Calculated properties

DFT (PBE) run on TiWGa6 [C2/m], (010) surface, 3.8 Å film finished: surface energy = 1.33 J/m2
GW (G0W0 from PBEsol) run on ordered LiIn0.5Ga0.5O2 [P-3m1, no. 164] finished: calculated band gap = 3.54 eV
DFT (PBEsol) run on B4 MgS finished: volume = 22.5 Å³/atom [expt.: MgS (Fm-3m): volume = 17.61 Å³/atom (diffraction)]
SevenNet-0+D3(BJ) (machine-learned potential) run on GaAl5N6 [P31m], C substituting for N (site 2 of 3), 1 in 18 finished: substitution energy = 3.84 eV
DFT-LDA run on YOCl (101) surface [P4/nmm, no. 129], 13.2-Å-thick slab finished: electron affinity = 2.27 eV
DFT (PBE) run on Au4Pb2As3Sb [Cm] finished: volume = 27.5 Å³/atom
HSE06@PBE run on epsilon-InSe, two-dimensional structure, 3L finished: ionization potential = 5.80 eV
DFT (PBE) run on TiVSi4 [Amm2, no. 38] finished: formation energy = -0.42 eV/atom
MACE-MPA-0 (machine-learned potential) run on ordered PdGe0.5Si0.5 [P2_1/m, no. 11] finished: lowest optical phonon at the zone centre (negative if imaginary) = 81.34 cm⁻¹
hybrid DFT (HSE06) run on ordered ZnS0.5Se0.5 [Cm, no. 8], neutral sulfur-site vacancy (VS) (site 1 of 3), cell size N_atoms = 36 finished: calculated widest gap near the Fermi level = 3.150 eV, calculated gap between filled and empty levels = 3.150 eV
DFT (PBE) run on Pt2Sn3 [P6_3/mmc, no. 194] (remark: doubtful) finished: density of states within about 0.4 eV of the Fermi level = 0.285 states/eV per atom
PBEsol+D3(BJ) run on alpha-LiAlO2 (11-20) surface [R-3m, no. 166], 5.7-Å-thick slab finished: calculated smallest direct gap = 3.535 eV
hybrid DFT (HSE06) run on ordered InSe0.5S0.5 [P-3m1, no. 164], two-dimensional structure, 1-layer-thick film (remark: doubtful) finished: ionization potential = 6.63 eV
DFT-LDA run on rock-salt CaSe [Fm-3m], Cu substituting for Ca, 1 in 16 finished: substitution energy = 5.74 eV
DFT-LDA run on rutile TiO2 (101) surface [P4_2/mnm, no. 136], 7.4-Å-thick slab finished: ionization potential = 6.81 eV [expt.: TiO2 (P42/mnm): ionisation energy = 8.2 eV ((110) face)]
DFT (PBEsol) run on tetragonal SrZrO3 [I4/mcm, no. 140] finished: density = 5.481 g/cm³, mean distance to the nearest neighbour = 2.187 Å, lattice constant a = 5.744 Å, lattice constant c = 8.332 Å, mean distance from Zr to its 6 nearest neighbours = 2.087 Å [expt.: density = 5.3 g/cm³ (tetragonal perovskite, 1173 K, theoretical density), a = 5.85, c = 8.295 Å (tetragonal, high-temperature form, above 900 C)]